Calculated properties

With r2SCAN+SOC, we obtain for the (010) facet of hafnium titanium nitride (Hf2TiN) in #71 (film 6.1 angstroms in thickness) an E_vac − E_F of 3.4 eV. With optB86b-vdW, we obtain for neutral Rh on the Ru site in Zr-Ru-Rh compound Zr3RuRh2 in #123 (24 atoms/cell) an electronic DOS in a window of about ±0.4 eV centered on the Fermi energy of 0.863 states/eV per atom. Calculations on the Ti-Cu-Al compound Ti5Cu2Al3 in #2 with DFT-HSE06 yield an electronic DOS in a window of about ±0.4 eV centered on the Fermi energy of 0.626 states/eV per atom. With SevenNet-0 (machine-learned potential), we obtain for the Fe-Ir-Co compound Fe3Ir3Co8 in #65 an enthalpy of formation of 0.0 eV/atom. Calculations on a Bi-for-La substitution in LaSbO4 (lanthanum orthoantimonate) in #15 (sublattice concentration 1/8) with DFT (LDA) yield a substitutional energy of 6.4 eV. Calculations on the (001) surface of Hf2Sb in I4/mmm (4.7 Å film) with DFT-PBEsol yield a specific surface energy of 2.4 J/m². Experiment gives bulk AuIn2 (Fm-3m) a band gap of 0 eV (a metal, no gap). With DFT (LDA), we obtain for the (311) surface of AuIn2 in Fm-3m (11.8 Å film) a calculated band gap of 0.0 eV. With SOGGA, we obtain for RbK3Ga4H4 in Pm an atomic volume of 22 A^3/atom. With AM05, we obtain for the (100) facet of calcium silver copper silicide (CaAgCuSi2) in #119 (film 8.2 angstroms in thickness) an E_vac − E_F of 3.7 eV. With DFT-r2SCAN, we obtain for the (11-20) surface of Ca2Au2PSb in P3m1 (8.9 Å film) a CBM depth below vacuum of 3.1 eV. Calculations on an As-for-P substitution (site 3 of 3) in Al4NP3 in #160 (sublattice concentration 1/12) with DFT-r2SCAN yield a substitutional energy of 0.5 eV. Calculations on Te substituting for Br in a sheet of CaOBr (1 in 8) with r2SCAN+rVV10 (remark: doubtful) yield an E_vac − E_VBM of 6.3 eV. Calculations on a Sn-for-Ge substitution in MgAg2GeS4 in #82 (sublattice concentration 1/5) with DFT-PBEsol yield a substitutional energy of 0.0 eV. Calculations on a neutral P vacancy (site 3 of 3) in Mg5P8 in C2/m (26-atom cell) with DFT-r2SCAN yield a max. displacement of host atoms of 0.257 Å. Calculations on a neutral In vacancy defect in rhodium indium phosphide (Rh2InP) in #59 (32-atom cell, chemical potentials of the pure elements) with DFT-r2SCAN yield an energy of formation of 2.4 eV. Calculations on the (11-20) surface of V4ZnGeC2 in P-6m2 (5.9 Å film) with DFT-HSE06 yield an E_vac − E_F of 3.9 eV. Calculations on Sb substituting for Te (site 2 of 3) in Cd2Zn2SeTe3 in P3m1 (1 in 12) with PET-OMat-S (machine-learned potential) yield a substitutional energy of 1.4 eV. Calculations on a Ga-for-Cr substitution in chromium copper selenide (CrCu3Se4) in #215 (sublattice concentration 1/4) with DFT-HSE06 yield a total spin magnetic moment of the cell of 1.029 Bohr magnetons and a maximum site-projected spin moment of 2.370 Bohr magnetons. With DFT (LDA), we obtain for a Pb-for-Hf substitution in 1T-hafnium ditelluride in #164 (sublattice concentration 1/9) an electronic DOS in a window of about ±0.4 eV centered on the Fermi energy of 0.345 states/eV per atom. Calculations on MgFeAlO4 in Imma with PBEsol+DMFT (remark: not the ground state) yield a maximum long-time d-shell magnetic moment in the paramagnetic phase of 4.719 Bohr magnetons and a max. d-shell μ_inst of 4.745 Bohr magnetons. Calculations on Ru substituting for Ir in CaIr2Ge2 in I4/mmm (1 in 10) with DFT-r2SCAN yield a lattice parameter a of 4.170 Å, a c lattice constant of 10.32 Å, a ⟨d_NN⟩ (dopant site, 4-fold coordination) of 2.417 Å and a change in cell volume per atom of 0.096 %. Calculations on K2MnI5Cl in #107 with DFT (LDA) (remark: doubtful: it includes the strain energy of another functional's geometry) yield a mixing energy relative to K2MnCl6 and K2MnI6 in the Fm-3m structure of 10.29 meV per atom. Calculations on neutral Zn on the Mg site (next to 4 S) in Mg3Zn3S5Se in #8 (36-atom cell, chemical potentials of the pure elements) with vdW-DF-cx (remark: doubtful: it includes the strain energy of another functional's geometry) yield an energy of formation of 1.4 eV. With DFT-HSE06, we obtain for an Ag-for-Mo substitution in Ti-Ta-Mo compound TiTa2Mo6 in #162 (sublattice concentration 1/18) a substitutional energy of 2.5 eV. Calculations on the (100) surface of Nb4Pt in Fmmm (5.2 Å film) with r2SCAN+SOC (remark: doubtful: it includes the strain energy of another functional's geometry) yield a specific surface energy of 2.5 J/m². Calculations on V3Se3S in #8 with DFT-r2SCAN (remark: doubtful: the cell and its end members may not have kept one structure) yield a mixing energy relative to V3Se4 and V3S4 in the C2/m structure of -88.05 meV per atom. Calculations on UCuGe in P-6m2 with optPBE-vdW yield a magnetic moment per atom of 0.9 μ_B/atom. Calculations on a Mn-for-W substitution in scheelite-type barium tungstate in #88 (sublattice concentration 1/4) with DFT-PBEsol yield a substitutional energy of 3.8 eV. With DFT-PBEsol, we obtain for a neutral Hg-on-Eu antisite in EuHg in Pm-3m (32-atom cell) a mean outward relaxation of the nearest neighbours around the defect of 0.032 Å and a max. displacement of host atoms of 0.111 Å. Calculations on the (110) facet of Hf-Mn-Ir compound Hf3MnIr2 in #123 (film 4.6 angstroms in thickness) with DFT-PBEsol yield a maximum site-projected spin moment of 2.171 Bohr magnetons. As measured, undoped FeSi2 (β, Cmce) has a band gap of 0.85 eV (direct, approximate). With DFT-PBEsol, we obtain for a Zn-for-Si substitution (site 1 of 2) in FeSi2 (iron disilicide) in #64 (sublattice concentration 1/16) (remark: doubtful) a calculated max. energy gap near E_F of 0.480 eV. Calculations on the (010) facet of Pd-Ag-Sn compound Pd3Ag2Sn in #65 (film 18.4 angstroms in thickness) with r2SCAN+SOC yield an electronic DOS in a window of about ±0.2 eV centered on the Fermi energy of 0.255 states/eV per atom.